DFT results

Q: What does r²SCAN give for B2TaW (C2/m)?
A: The volume is 11 Å³ per atom.

Q: What does r2SCAN+rVV10 give for CrTaO4 (I41md)?
A: The volume is 11 Å³ per atom.

Q: What does r²SCAN give for NaLiRh5CuAu4In20 (Cm)?
A: The volume is 21 Å³ per atom.

Task: estimate the r²SCAN result for O19Sb6Sr4 (Pn-3).
Answer: volume 14 Å³ per atom

Q: What does r2SCAN+rVV10 give for NpB6O12 (C2/c)?
A: The volume is 11 Å³ per atom.

Q: What does HSE06+D3 give for BaSrTeS (R3m)?
A: The volume is 33 Å³ per atom.

Q: What does r²SCAN give for Mg2O8Si3 (C2/m)?
A: The volume is 9 Å³ per atom.

Task: estimate the GGA-PBEsol result for BaAl2Si2O8 (C2/c).
Answer: volume 14 Å³ per atom
In experiments on BaAl2Si2O8 (P21/c), the volume is 14.31 Å³/atom (diffraction).

Task: estimate the r2SCAN+rVV10 result for BiNaSTe (F-43m).
Answer: volume 27 Å³ per atom

Q: What does r2SCAN+U give for MgO16Sr8V3 (C2/m)?
A: The volume is 13 Å³ per atom.

Q: What does r²SCAN give for F18Ga3K4Li3Tl2 (R-3m)?
A: The volume is 13 Å³ per atom.

Task: estimate the r2SCAN+rVV10 result for Sc5Se4Te4 (P2/m).
Answer: volume 27 Å³ per atom